Computed values

When ZrMoN [P4/nmm, tetragonal] (P = 8 GPa) is calculated with MN15-L, the density of states within about 0.2 eV of the Fermi energy is 0.385 states/eV per atom.
When Pb₂AlTaO₆ [Fm-3m, cubic] (P = 6 GPa) is calculated with HSE06, the volume per atom is 11.7 Å3/atom.
When Si₉Ge₃N₁₆ [P1, triclinic] is calculated with r2SCAN, the total (electronic + ionic) dielectric constant is 8.0.
When GeS₂ [P3₁21, trigonal] is calculated with PET-MAD-S 1.6 (machine-learned potential) (remark: without LO-TO splitting), the ω_max(Γ) is 411 cm-1.
We ran r2SCAN on Cu₂Ge [Fm-3m, cubic] and found that its density of states within about 0.2 eV of the Fermi energy is 0.369 states/eV per atom and its mean carrier speed at the Fermi energy is 10.73 10⁵ m/s.
Measurements on In2Te5 (phase not stated) find a formation enthalpy of -191.7 kJ/mol. We ran r2SCAN+D3(BJ) on In₂Te₅(I) and found that its ΔH_f is -0.31 eV atom⁻¹.
When Ge₃S₅Se [Cm, monoclinic] (biaxially strained by +1% in the (001) plane) is calculated with rVV10, the volume per atom is 21.2 Å3/atom.
We ran PET-OMAD-S (machine-learned potential) on ScGa₃Se₄Te₂ [C2, monoclinic] and found that its volume per atom is 24.7 Å3/atom.
We ran HSE06 on BaSrCa₂S₈ [P2, monoclinic] and found that its volume per atom is 25.8 Å3/atom.
When AgSnF₃ [P1, triclinic] is calculated with PBEsol (remark: doubtful), the harmonic mean of the directional hole effective masses is 1.273 m0.
As measured, LiSi (I41/a) has a density of 1.852 g/cm³. When LiSi [P3m1, trigonal] is calculated with r2SCAN+D3(BJ), the ρ is 1.722 g cm⁻³, the mean nearest-neighbor separation is 2.467 Å, the unit cell dimension a is 3.765 Å and the mean first-shell distance at the Li site is 2.595 Å.
When BiSbTe₂S [P2/m, monoclinic] is calculated with MACE-MPA-0+D3(BJ) (machine-learned potential), the ΔH_f is -0.28 eV atom⁻¹.
When Al₂SbBi [P-4m2, tetragonal] is calculated with PET-OMAD-S (machine-learned potential), the incompressibility is 47 GPa.
We ran r2SCAN on SnSi₃ [Cm, monoclinic] and found that its volume per atom is 23.4 Å3/atom.
We ran r2SCAN on Ti3NbC2N2 [P4mm] and found that its ρ is 5.907 g cm⁻³, its mean nearest-neighbor separation is 2.122 Å, its unit cell dimension a is 3.065 Å, its c-axis lattice parameter is 8.632 Å and its ⟨d_NN⟩ (Nb site, 6-fold coordination) is 2.184 Å.
We ran r2SCAN on HfWPtS₆ [P3m1, trigonal] and found that its density of states within about 0.2 eV of the Fermi energy is 0.171 states/eV per atom.
When Ti₂MoNi [P4/mmm, tetragonal] is calculated with PBEsol, the single-crystal elastic constant C13 is 112.9 GPa, the single-crystal elastic constant C33 is 285.6 GPa, the single-crystal elastic constant C44 is 40.20 GPa, the orientationally averaged unscreened plasma frequency is 4.509 eV, the intraband plasma energy for polarisation parallel to the basal plane is 4.756 eV and the c-axis unscreened plasma energy is 3.969 eV.
When Hg₂ZnSSe₂ [Imm2, orthorhombic] is calculated with Stillinger-Weber (force field), the min. optical phonon freq. at Γ (imag. as negative) is 57.91 cm-1.
When TiRhZn [C2/c, monoclinic] is calculated with HSE06, the incompressibility is 164 GPa.
We ran PBEsol on HfTiAu₂ [P4mm, tetragonal] and found that its volume per atom is 17.6 Å3/atom.
When GaAl₂InPAs₃ [Pm, monoclinic] is calculated with HSE06, the volume per atom is 23.5 Å3/atom.
We ran vdW-DF-cx on Cu₂GeS₃ [Imm2, orthorhombic] (-2.25% strain applied along the [010] axis) and found that its volume per atom is 18.4 Å3/atom.
We ran HSE06 on BaMgAsBr [P4/nmm, tetragonal] (biaxially strained by +1% in the (110) plane) and found that its calculated smallest direct gap is 2.006 eV, its strain-induced change in total energy is 1.250 meV per atom and its average in-plane normal stress (+ tensile, − compressive) is 0.668 GPa.
When ScGaAl₂N₄ [Pmm2, orthorhombic] is calculated with PET-OMAD-S (machine-learned potential), the min. optical phonon freq. at Γ (imag. as negative) is 147.8 cm-1.
When Ta₄W [R-3m, rhombohedral] (-4.5% strain applied along the [11-20] axis) is calculated with HSE06, the calculated VBM–CBM gap is 0.00 eV.
When FrCsTiCl6 [F-43m] is calculated with BEEF-vdW, the ΔH_f is -2.00 eV atom⁻¹.
When ZnIn₂Se₄ [P-42m, tetragonal] (biaxially strained by +2% in the (001) plane) is calculated with HISS, the min. optical phonon freq. at Γ (imag. as negative) is 60.90 cm-1.
We ran PBEsol on Ru₄NiAl₅ [P4/mmm, tetragonal] (remark: without LO-TO splitting) and found that its ω_max(Γ) is 362 cm-1.
We ran HSE06 on InAl₃P₃Sb [Pmm2, orthorhombic] (biaxially strained by +3% in the (001) plane) and found that its calculated VBM–CBM gap is 1.60 eV.
Experiment gives unstrained ZnTe (zinc blende, F-43m) a highest zone-centre phonon of 177 cm⁻¹ (single crystal, 300 K, off-resonance Raman). We ran r2SCAN on ZnTe (+1.5% strain applied along the [111] axis) (remark: without LO-TO splitting) and found that its ω_max(Γ) is 175 cm-1.
When SiGe₉ [Cm, monoclinic] is calculated with r2SCAN+rVV10, the volume per atom is 22.3 Å3/atom.
When CaMg2Ag2 [I4/mmm] (+2% biaxial strain in the (100) plane) is calculated with r2SCAN, the density of states within about 0.2 eV of the Fermi energy is 0.469 states/eV per atom.